Calculated properties

rhombohedral Ga₂Ca₂Sb (R-3m, no. 166) by r2SCAN → spin polarisation of the current, negative for the minority spin 0.0 %, lowest plasma frequency of any direction 2.17 eV, highest plasma frequency of any direction 5.36 eV, resistivity times mean free path 26.1 10⁻¹⁶ Ω m², resistivity times mean free path, along the best axis 13.2 10⁻¹⁶ Ω m², resistivity times mean free path, along the worst axis 51.4 10⁻¹⁶ Ω m²
trigonal Cu₂SrKP₂ (P-3m1, no. 164) by r2SCAN+rVV10 → formation energy -0.7 eV per atom
double perovskite cesium sodium scandium chloride by r2SCAN+rVV10 → change of the mean refractive index with pressure 19.96 10⁻³ per GPa, largest stress-optic coefficient 5 per TPa, largest acousto-optic figure of merit for longitudinal sound 9.03 10⁻¹⁵ s³/kg, largest Brillouin figure n⁷p²/ρv 148.9 10⁻⁹ m² s/kg
B2 ScIr (Pm-3m) by r2SCAN → formation energy -1.1 eV per atom; vs measured: formation enthalpy -179.4 kJ/mol (powder, direct synthesis calorimetry)